Computed values

As measured, Al0.5Ga1.5O3 (alloy, monoclinic beta, C2/m) has a band gap of 5.15 eV (film, XPS energy loss onset).
Q: What does HSE06 give for Ga3AlO6 in R-3?
A: The theoretical band gap E_g is 5.21 eV.

Task: estimate the DD-r2SCANH with spin-orbit coupling result for F6 Mg2 Zn1 in No. 136.
Answer: theoretical band gap E_g 12.04 eV